Calculated properties

Crystal; Symmetry; Case; measured; Functional; Result
face-centered cubic Au; -; -; volume = 16.88 Å³/atom (293 K, diffraction); DFT (PBE); volume 17.9 Å³ per atom
Ge4SnC3; P3m1, trigonal; +0.5% biaxial strain in the (0001) plane; -; PET-OMat-S (machine-learned potential); volume 16.2 Å³ per atom
Mg4Ag3Au; Im-3m; -0.75% biaxial strain in the (001) plane; -; DFT (PBEsol); calculated band gap 0.00 eV
hcp Ir; -; -2% biaxial strain in the (0001) plane; -; SevenNet-0 (machine-learned potential); lowest optical phonon at the zone centre (negative if imaginary) 56.38 cm⁻¹